Calculated properties

With PBE+D3(BJ), we obtain for Sn₇C (P4̄3m, #215) a density of electronic states g(E) within roughly 0.4 eV on either side of the Fermi level of 0.326 states/eV per atom. Calculations on Sn₆La₁₀ICl (P3̄1m, #162) with GGA-PBEsol yield a ΔEf of -1.01 eV/atom. Calculations on Fe_V in VHfS₄ (P3̄m1, #164) (1-in-4 replacement) with rev-vdW-DF2 yield a unit-cell parameter a of 3.455 angstrom, a lattice parameter c of 11.28 angstrom, a ⟨d⟩ from the doped site to its 6 NNs of 2.353 angstrom and a ΔV_atom/V_atom of -0.640 %. With r²SCAN, we obtain for Bi-I a mean atomic volume of 36.7 Å³ per atom. Measurements on it find a volume of 35.39 Å³/atom (diffraction).